Compound & Space group & Case & Method & Remark & Result & measured \\
\hline
YAgSe$_{2}$ & R$\bar{3}$m, #166 & at the lattice parameters of ScAgSe$_{2}$ & WC & - & directional harmonic mean hole mass ⟨1/m$_{h}$*⟩⁻¹ 0.263 mₑ & - \\
La$_{3}$PbB & Pm$\bar{3}$m, #221 & at the lattice parameters of Tm$_{3}$PbB & PBEsol & - & density of states within about 0.2 eV of the Fermi energy 0.544 states/eV per atom & - \\
Ba$_{2}$ScBiPb$_{2}$O$_{9}$ & Cmmm, #65 & - & optB88-vdW & - & directional harmonic mean hole mass ⟨1/m$_{h}$*⟩⁻¹ 1.611 mₑ & - \\
Bi$_{2}$O$_{2}$Se & I4/mmm, #139 & uniaxially strained by +0.75% along [100] & LAK & - & directional harmonic mean hole mass ⟨1/m$_{h}$*⟩⁻¹ 0.563 mₑ; E$_{strained}$ − E$_{unstrained}$ 0.382 meV per atom; uniaxial tensile stress (negative in compression) 0.917 GPa & unstrained Bi2O2Se (I4/mmm): hole mass 0.3 m_e (single crystal, transverse, ARPES) \\
PbPd$_{6}$Bi & P4/mmm, #123 & - & r2SCAN & - & formation energy per atom -0.28 eV/atom & - \\
ordered Mg$_{0.125}$Cd$_{0.875}$Se$_{0.125}$Te$_{0.875}$ & Pmm2, #25 & - & SevenNet-0 (machine-learned potential) & - & G$_{Hill}$ 10.42 GPa; E$_{Hill}$ 28.44 GPa; Voigt-Reuss-Hill Poisson ratio ν$_{VRH}$ 0.365; polycrystalline longitudinal elastic wave velocity v$_{l}$ 3.054 km/s; v$_{t}$ (polycrystal) 1.407 km/s; Debye temperature from elastic constants 144.0 K & - \\
La$_{2}$ScAlO$_{6}$ & C2/m, #12 & - & HSE06 & - & formation energy per atom -3.55 eV/atom & - \\
Mg$_{3}$La$_{3}$Pt$_{2}$Ni & P$\bar{6}$2m, #189 & - & OFR2 & doubtful: it includes the strain energy of another functional's geometry & formation energy per atom -0.70 eV/atom & - \\
In6S7 & P21/m & +1.5% biaxial strain in the (001) plane & r2SCAN & - & a-axis lattice constant 9.307 Å; b-axis lattice constant 3.967 Å; unit-cell edge length c 17.13 Å; density 4.908 g/cm3; mean nearest-neighbour (NN) spacing 2.604 Å; minimum distance from In to its nearest neighbors 2.522 Å & In6S7 (P21/m): a = 9.09, b = 3.887 Å (crystal structure determination, on the paper's own axes) \\
AgAu$_{4}$AlSn$_{2}$ & Pmm2, #25 & - & r2SCAN & - & density of states within about 0.2 eV of the Fermi energy 0.307 states/eV per atom & - \\
LaMn2GeSi & I4mm & +1.5% biaxial strain in the (001) plane, other dimensions held & PBEsol & - & total magnetic moment per atom 0.72 μ_B/atom & - \\
Ga$_{4}$SiC$_{4}$ & P6$_{3}$mc, #186 & under biaxial strain of -0.75% in the (0001) plane & PBEsol & - & atomic volume 11.7 Å³/atom & - \\